Ba2BeN2 (I4/mmm) | PBE0-1/3 | theoretical band gap 3.0 eV
Ni2CuGa (P4/mmm, #123), sheared by +6.75% between the [110] and [001] axes | DFT (PBEsol) | density of states within about 0.2 eV of the Fermi level 0.330 states/eV per atom | energy relative to the unstrained cell 20.35 meV/atom | shear stress 8.517 GPa
Mo3Al2GaSb3 (Fmm2, #42) | r2SCAN meta-GGA | density 8.382 g/cm³ | mean distance to the nearest neighbour 2.770 Å | lattice constant a 4.887 Å | lattice constant b 14.66 Å | lattice constant c 8.589 Å | mean distance from Al to its 10 nearest neighbours 2.841 Å
InGaSb2 (Cm, #8) | r²SCAN+D4 | energy of formation -0.2 eV per atom
SnPb3Te4 (Pm-3m, #221) | r²SCAN+rVV10 | volume 34 Å³ per atom
Gd2Co2Si3Ge3 (C2, #5) | r2SCAN meta-GGA | energy of mixing from GdCoSi3 and GdCoGe3 in the I4mm structure 24.34 meV/atom | Poisson's ratio (Hill average) 0.264 | longitudinal speed of sound in a polycrystal 5.288 km/s | transverse speed of sound in a polycrystal 2.995 km/s | elastic Debye temperature 388.5 K
ZrFe5 (F-43m, #216) | DFT-LDA | density of states within about 0.4 eV of the Fermi level 0.724 states/eV per atom | spin polarisation near the Fermi level -27.76 % | largest spin moment on one atom 2.929 μB
Ga5PAs3Sb (R3m, #160), +0.75% [11-20] uniaxial strain | r2SCAN meta-GGA (remark: without LO-TO splitting) | top optical phonon 357 cm⁻¹
TaNbW2C2 (P3m1, #156) | DFT (PBEsol) (remark: without LO-TO splitting) | top optical phonon 679 cm⁻¹
TiNiSi4 (P4/mmm, #123), +0.8% (100) biaxial strain | r2SCAN meta-GGA | lattice constant c 6.959 Å | density 4.116 g/cm³ | mean distance to the nearest neighbour 2.398 Å | shortest distance from Ni to its first shell of neighbours 2.348 Å | longest distance from Ni to its first shell of neighbours 2.354 Å | strain normal to the (100) plane -0.532 %
chalcopyrite CuBS2, +2.25% (100) biaxial strain | HISS | theoretical band gap 3.4 eV [lab value: CuBS2 (I-42d): optical gap = 3.61 eV (at an unstated temperature, by diffuse reflectance, on a powder)]
Al2B3N4As (Imm2, #44) | r2SCAN meta-GGA | volume 9 Å³ per atom
AgAlSe2 (P-4m2), -1.5% biaxial strain in the (001) plane | r2SCAN meta-GGA | volume 24 Å³ per atom [lab value: unstrained AgAlSe2 (I-42d): volume = 23.83 Å³/atom (diffraction)]
LaNiGa5 (P4/mmm, #123) | HSE03 | theoretical band gap 0.0 eV
FeAlGe (P4/nmm, #129) | HSE06 hybrid DFT | volume 14 Å³ per atom
ScMn2Si2 (I4/mmm, #139) | DFT (PBEsol) (remark: without LO-TO splitting) | top optical phonon 478 cm⁻¹